DFT results

With PBEsol+D3(BJ), we obtain for Si_Ga in NaGaTe₂ in I4̄2d (1 out of 8) (remark: doubtful: the moment doesn't fit the electron count, so bands are partly filled on this k-mesh) a computed maximum gap around the Fermi energy of 1.130 eV and a computed E_gap (HOMO-LUMO) of 0.000 eV. With PBEsol0, we obtain for Liᵢ× in spinel cobalt(II,III) oxide (28-atom simulation cell) (remark: doubtful: the run may have ended in a false, metastable or unconverged electronic or spin state) a computed maximum gap around the Fermi energy of 0.979 eV and a computed E_gap (HOMO-LUMO) of 0.963 eV. Calculations on W substituting for Sb in tetradymite-type Sb2SeTe2 in R-3m (1 in 14) with HSE06 yield a computed maximum gap around the Fermi energy of 0.417 eV, a computed E_gap (HOMO-LUMO) of 0.417 eV, a total spin moment m_s of the cell of 3 Bohr magnetons and a maximum atom-resolved spin moment of 1.758 Bohr magnetons. When undoped Sb2SeTe2 (R-3m) is measured, the band gap is 0.34 eV (296 K, optical transmission). Calculations on Se substituting for Zn in Ag2ZnSiO4 in Pc (1 in 4) with r2SCAN+SOC yield a computed maximum gap around the Fermi energy of 1.032 eV and a computed E_gap (HOMO-LUMO) of 1.032 eV. With mTASK, we obtain for As_Sb in Fr₅AgSb₂ in R3̄m (1 out of 8) a computed maximum gap around the Fermi energy of 2.354 eV and a computed E_gap (HOMO-LUMO) of 2.354 eV. With GW (G₀W₀@r2SCAN), we obtain for TiN₃Cl₃ in P1̄ a computed maximum gap around the Fermi energy of 4.375 eV and a computed E_gap (HOMO-LUMO) of 4.375 eV. With r²SCAN, we obtain for Hf_In in 3R-silver indium oxide (1 out of 7) a computed maximum gap around the Fermi energy of 0.908 eV and a computed E_gap (HOMO-LUMO) of 0.000 eV. When undoped AgInO2 (3-layer polytype, R-3m) is measured, the band gap is 2.05 eV (powder, diffuse reflectance). With LDA, we obtain for Sn_Si in silicon disulfide in P2₁/c (1 out of 12) a computed maximum gap around the Fermi energy of 2.546 eV and a computed E_gap (HOMO-LUMO) of 2.546 eV. Calculations on Cr_Cu (site 2 of 2) in SrCaCu₂F₈ in I4̄ (1 out of 8) with HSE06 (remark: doubtful) yield a computed maximum gap around the Fermi energy of 1.398 eV. Calculations on NaBaHfNbO₆ in F4̄3m with HSE06 yield a computed maximum gap around the Fermi energy of 3.830 eV and a computed E_gap (HOMO-LUMO) of 3.830 eV. Calculations on V_Pb× in Cs₂Pb₂STe₂ in C2/m (28-atom simulation cell) with HSE06 yield a computed maximum gap around the Fermi energy of 1.080 eV and a computed E_gap (HOMO-LUMO) of 0.055 eV. Calculations on Ta substituting for Ti in SnB2TiO6 in R-3 (1 in 4) with RS-DDH (remark: doubtful: the cells may differ in a second way, such as a distortion that only some of them made, so their differences needn't come from the stated change) yield a computed maximum gap around the Fermi energy of 2.642 eV. With PBEsol, we obtain for K_Sr in strontium thiogallate in Cccm (1 out of 4) a computed maximum gap around the Fermi energy of 2.576 eV and a computed E_gap (HOMO-LUMO) of 0.000 eV. In experiments on undoped SrGa2S4 (orthorhombic, Fddd), the band gap is 4.4 eV. Calculations on a neutral Al vacancy (next to 4 Sb) in Ga2Al3As3Sb2 in Imm2 (30-atom cell) with r²SCAN yield a computed maximum gap around the Fermi energy of 0.630 eV and a computed E_gap (HOMO-LUMO) of 0.000 eV. With LDA, we obtain for a neutral Se vacancy in NaInSeTe in Cc (32-atom cell) a computed maximum gap around the Fermi energy of 1.330 eV and a computed E_gap (HOMO-LUMO) of 1.330 eV. Calculations on Rh2O3(II)-type alumina with HSE06 yield a computed maximum gap around the Fermi energy of 7.568 eV and a computed E_gap (HOMO-LUMO) of 7.568 eV. When Al2O3 (hR10, R-3c) is measured, the band gap is 8.7 eV (ceramic, >99% purity).